Co in Fm-3m, without spin polarization; LDA; DOS near E<sub>F</sub> (about ±0.4 eV) 2.171 states/eV per atom
Ti3Ta2Nb3C4 in P3m1, +3.6% biaxial strain in the (0001) plane; TPSS; DOS near E<sub>F</sub> (about ±0.4 eV) 0.754 states/eV per atom
Mo3P in I-42m, -1.6% uniaxial strain along [100]; GGA-PBEsol; DOS near E<sub>F</sub> (about ±0.4 eV) 0.682 states/eV per atom; elastic strain energy 3.107 meV/atom; σ<sub>uniaxial</sub> (tensile > 0) -4.323 GPa
MnS<sub>2</sub> in Fd-3m, -0.75% [111] uniaxial strain; GGA-PBE; DOS near E<sub>F</sub> (about ±0.4 eV) 0.356 states/eV per atom; spin polarisation of the electronic states near the Fermi level -12.25 %; largest atomic spin magnetic moment 2.752 Bohr magnetons [experiment: unstrained MnS2 (pyrite, Pa-3): ordered moment = 5 μB (for Mn)]
TaMo2ReS8 in P3m1; PBE+D3(BJ); DOS near E<sub>F</sub> (about ±0.4 eV) 0.368 states/eV per atom; spin polarisation of the electronic states near the Fermi level 9.92 %; largest atomic spin magnetic moment 0.355 Bohr magnetons
Hf<sub>3</sub>Mo<sub>3</sub>C<sub>2</sub>N<sub>4</sub> in P3m1; optB86b-vdW; DOS near E<sub>F</sub> (about ±0.4 eV) 0.423 states/eV per atom
L12 MnPt3 in Pm-3m, spins alternating (001) planes; GGA-PBEsol; DOS near E<sub>F</sub> (about ±0.4 eV) 0.895 states/eV per atom; largest atomic spin magnetic moment 3.559 Bohr magnetons; E − E<sub>FM</sub> (FM-initialized reference) 29.78 meV per Mn atom [experiment: MnPt3 (Pm-3m): ordered moment = 3.6 μB (for Mn, 77 K, neutron diffraction with magnetization)]
ZrTi<sub>2</sub>NbSi<sub>8</sub> in Pm, -2% [100] uniaxial strain; r²SCAN; DOS near E<sub>F</sub> (about ±0.4 eV) 0.317 states/eV per atom; elastic strain energy 4.209 meV/atom; σ<sub>uniaxial</sub> (tensile > 0) -4.535 GPa
W<sub>2</sub>MoReS<sub>8</sub> in Imm2; optB88-vdW; DOS near E<sub>F</sub> (about ±0.4 eV) 0.241 states/eV per atom
Sc<sub>4</sub>Mn<sub>7</sub>Al in P-3m1, -2% [11-20] uniaxial strain; LDA; DOS near E<sub>F</sub> (about ±0.4 eV) 1.124 states/eV per atom
CrVS<sub>4</sub> in P2/m, -4.5% (001) biaxial strain, out-of-plane dimension fixed; PBE+D3(BJ); DOS near E<sub>F</sub> (about ±0.4 eV) 0.478 states/eV per atom; largest atomic spin magnetic moment 1.260 Bohr magnetons; mean in-plane normal stress in the tension-positive convention -9.465 GPa
Co3TlN in Pm-3m, #221, FM spin arrangement; vdW-DF; DOS near E<sub>F</sub> (about ±0.4 eV) 0.945 states/eV per atom; spin polarisation of the electronic states near the Fermi level -49.64 %; largest atomic spin magnetic moment 0.989 Bohr magnetons